Calculated properties

* orthorhombic TiSi₂O₆ in C222, -1.2% biaxial strain in the (100) plane: LDA (remark: doubtful) electron band mass 2.62 m_e
* monoclinic CTe₃O in Cm: LDA average DOS within approximately ±0.2 eV of the Fermi level 0.316 states/eV per atom
* orthorhombic Ti₂ZrNbGe₂Si₆ in C222, -0.8% biaxial strain in the (010) plane: PET-OMat-S (machine-learned potential) volume 15.3 Å³ per atom
* trigonal HfZrVN₃ in P-3m1, P-3m1 order with 0% unlike pairs: GGA-PBE mass per unit volume 9.213 g/cm3, ⟨d_NN⟩ 2.193 Å, a-axis lattice constant 3.163 Å, cell length c 15.09 Å
* tetragonal B₃SbP₄ in P-4m2, on the lattice of B3AlP4: GGA-PBE average DOS within approximately ±0.2 eV of the Fermi level 0.379 states/eV per atom
* Sn4S7Se in R3m, -1.2% uniaxial strain along [11-20]: LDA computed direct band gap 0.750 eV
* orthorhombic BPS₄ (boron thiophosphate) in I222: CHGNet 0.3.0+D3(BJ) (machine-learned potential) (remark: doubtful: it relaxed to a cell whose proportions differ from the given one's by over 8%) minimum optical phonon frequency ω_min at the Γ point (imaginary modes negative) -70.23 cm⁻¹
* orthorhombic-II hafnium oxide, at 1.5 GPa: GGA-PBE a-axis lattice constant 5.546 Å, cell parameter along the b axis 3.321 Å, cell length c 6.488 Å, mass per unit volume 11.70 g/cm3, ⟨d_NN⟩ 2.142 Å, minimum first-shell distance around O 2.135 Å; vs measured: HfO2 (phase not stated) at ambient pressure: density = 10.108 g/cm³ (X-ray diffraction)
* 4H-silicon carbide: Tersoff (force field) energy difference ΔE with respect to the P3m1 phase -407.1 meV per atom
* ferroelectric lithium niobate in R3c, at 6 GPa: SevenNet-0+D3(BJ) (machine-learned potential) (remark: without LO-TO splitting) highest phonon wavenumber at q = 0 (without LO–TO splitting) 869 cm⁻¹; vs measured: LiNbO3 (R-3) at ambient pressure: highest zone-centre phonon = 738 cm⁻¹ (powder, Raman scattering)
* orthorhombic HfTa₂TiSi₄ in Pmmm: GGA-PBEsol volume 15.5 Å³ per atom
* orthorhombic Eu₂Au₅C₄ in Fmmm: PBE+U largest local spin magnetic moment μ_spin 6.750 μB
* Li2NbBiO6 in R-3, -1.5% uniaxial strain along [0001]: GGA-PBE hole conductivity effective mass (directional harmonic mean) 2.115 m_e
* CoNiSi4 in P4/mmm, -2.4% uniaxial strain along [100]: GFN1-xTB (tight binding) energy relative to the unstrained structure 1.620 meV per atom, uniaxial normal stress (compression negative) -1.981 GPa
* TiSi4C5 in R3m, +2% biaxial strain in the (0001) plane: GGA-PBEsol out-of-plane strain ε_⊥ for the (0001) orientation -0.674 %
* WMoS₄, two-dimensional structure, +6% uniaxial strain in its plane, at right angles to a shortest lattice vector, other dimensions held: GGA-PBEsol energy relative to the unstrained structure 40.84 meV per atom, uniaxial stress (tension positive) 7.280 N/m
* orthorhombic AlB₂P₃ in Amm2: rVV10 computed direct band gap 0.986 eV
* SrAl2B2S7 in R32: HSE06 computed direct band gap 3.549 eV
* trigonal CoPt₂Ni in P3m1: EAM (force field) (remark: without LO-TO splitting) highest phonon wavenumber at q = 0 (without LO–TO splitting) 295 cm⁻¹
* orthorhombic In₂TeS in Fmmm, +2% biaxial strain in the (100) plane: r²SCAN a-axis lattice constant 6.930 Å, cell parameter along the b axis 11.98 Å, cell length c 12.01 Å, mass per unit volume 5.185 g/cm3, ⟨d_NN⟩ 2.823 Å, minimum first-shell distance around S 2.504 Å
* cubic Fe₂Zn₂OF₆ in Fd-3m: PBE+U a-axis lattice constant 10.18 Å
* CdMg₃O₄, two-dimensional structure: HSE06 computed direct band gap 3.875 eV
* monoclinic MnZnS₂ in Cm, +1.5% biaxial strain in the (010) plane: RPBE net magnetization 0.00 Bohr magnetons per atom
* monoclinic Pb₈Se₇Te in C2/m, +2% biaxial strain in the (100) plane, other dimensions held: GGA-PBEsol energy relative to the unstrained structure 7.687 meV per atom, ⟨σ_∥⟩ (tension positive) 2.138 GPa